CH3Cl (space group No. 36) (pressure: 6 GPa) was studied in HSE06+D3, where its volume per atom equals 9.0 Å³ per atom.

In3Al2Ga2Sb2As5 (space group No. 8) was studied in PET-OMat-S (machine-learned potential) (remark: without LO-TO splitting), where its highest phonon wavenumber at q = 0 (without LO–TO splitting) equals 330 cm-1.

Within PBEsol, YScIn2N4 (space group No. 119) is found to have a median energy of optical excitations of 4.733 eV.

TiTeSe2 (space group No. 6) (uniaxial [100] strain of +3.6%, laterally clamped) was studied in r2SCAN+D3(BJ), where its average nearest-neighbor distance equals 2.572 Å and its shortest Ti–X distance (X in the first shell) equals 2.595 Å.

Within B3PW91, C14H10N2 (space group No. 14) (pressure: 0.5 GPa) is found to have a calculated electronic band gap of 3.76 eV.

Within PET-OMAD-S (machine-learned potential), CdHg2Zn2S5 (space group No. 20) is found to have a K0 of 65 GPa.

Sr2Ga2Bi (space group No. 65) (biaxially strained by +1% in the (001) plane) was studied in r2SCAN, where its mean density of states in a window of roughly ±0.2 eV centred on EF equals 0.508 states/eV per atom, its strain energy equals 1.459 meV/atom and its average in-plane stress (tensile positive) equals 0.799 GPa.

NbTaInC (space group No. 164) was studied in SevenNet-l3i5 (machine-learned potential), where its formation energy equals -0.43 eV/atom.

Within rVV10, Mo2Pt2Se5Te3 (space group No. 156) is found to have a lowest optical-branch frequency at the BZ center (negative for an imaginary mode) of 17.07 cm-1.

Hf2ZrCo9 (space group No. 166) was studied in r2SCAN, where its volume per atom equals 12.5 Å³ per atom.

Sn2SSe (space group No. 160) (in the unit cell of Ge2SSe) was studied in rVV10, where its K0 equals 49 GPa.

Within r2SCAN, ZrWCSi (space group R3m) is found to have an a-axis length of 3.272 Å, a c-axis length of 18.84 Å, a ρ of 8.988 g/cc and an average nearest-neighbor distance of 2.301 Å.

Mg6TiSe8 (space group No. 225) was studied in r2SCAN+rVV10, where its electron band mass equals 1.20 m_e.

Cr3Ge (space group Pm-3n) (-4.5% biaxial strain in the (111) plane) was studied in LAK, where its strain energy equals 78.24 meV/atom and its average in-plane stress (tensile positive) equals -24.37 GPa.

Within HSE06, Ag4Co3IrTe8 (space group No. 166) (remark: doubtful: it includes the strain energy of another functional's geometry) is found to have a formation energy of -0.18 eV/atom.

Within HSE06, K2Al2S3Te (space group No. 5) is found to have a mean bond length between the K site and its 4 nearest neighbours of 3.245 Å.

Sr4As2ClBr (space group No. 2) (pressure: 3 GPa) was studied in HSE06, where its calculated lowest direct bandgap equals 1.034 eV and its hole eff. mass (directional harmonic avg.) equals 0.349 m_e.

Within GLLB-SC, C6H6N2O4S (space group No. 9) (+2.25% shear, axes [001] and [010]) (remark: doubtful) is found to have a hole eff. mass (directional harmonic avg.) of 3.248 m_e.

Within PBEsol, TaWCo9Cu (space group No. 160) is found to have a lowest optical-branch frequency at the BZ center (negative for an imaginary mode) of 103.2 cm-1.

Within PBEsol, Hf2NbAl (space group No. 63) (under uniaxial strain of -2% in the [001] direction) is found to have a mean density of states in a window of roughly ±0.2 eV centred on EF of 0.801 states/eV per atom, a strain energy of 3.710 meV/atom and an applied uniaxial stress (σ > 0 for tension) of -3.201 GPa.

Within r2SCAN, UPd2Si2 (space group No. 139) (biaxially strained by +2.4% in the (001) plane) (remark: doubtful: the cell isn't fully relaxed) is found to have a volume per atom of 17.4 Å³ per atom. As measured, unstrained UPd2Si2 (I4/mmm) has a volume of 17.67 Å³/atom (diffraction).

CsRbWO4 (space group No. 82) was studied in PBEsol, where its K0 equals 16 GPa.

Within HSE06, ScBiS3 (space group No. 161) ((0001) biaxial strain, ε∥ = +2%, ε⊥ = 0) (remark: doubtful: two programs disagree under PBEsol) is found to have a hole eff. mass (directional harmonic avg.) of 0.980 m_e.

Sc2Co4SnGe (space group No. 129) was studied in LDA, where its magnetic moment equals 0.24 μB/atom.

Within PBEsol, Cu3AsS4 (space group No. 121) (biaxially strained by -2.4% in the (100) plane) is found to have a mean density of states in a window of roughly ±0.2 eV centred on EF of 0.150 states/eV per atom, a strain energy of 6.412 meV/atom and an average in-plane stress (tensile positive) of -2.350 GPa.

Within HSE06+D3, α-O (space group C2/m) is found to have a magnetic moment of 1.00 μB/atom.

Within SevenNet-0 (machine-learned potential), PtAg2CuIn2 (space group No. 156) is found to have a lowest optical-branch frequency at the BZ center (negative for an imaginary mode) of 31.20 cm-1.

MoWCu2Rh2 (space group No. 44) was studied in r2SCAN+SOC, where its formation energy equals 0.21 eV/atom.

Within rev-vdW-DF2, SiGeSb2Se6 (space group No. 148) (R-3 configuration, 100% heteroatomic pairs) is found to have a formation energy of -0.29 eV/atom.

Within rVV10, C32H30O8S2 (space group P-1) (remark: doubtful: the k-points may have missed a band edge, or a crossing of bands) is found to have an electron band mass of 4.13 m_e.

Within HSE06, Ni2RhAl3 (space group No. 156) is found to have a volume per atom of 13.1 Å³ per atom.

Within r2SCAN, MoPt7 (space group No. 139) is found to have a formation energy of -0.16 eV/atom.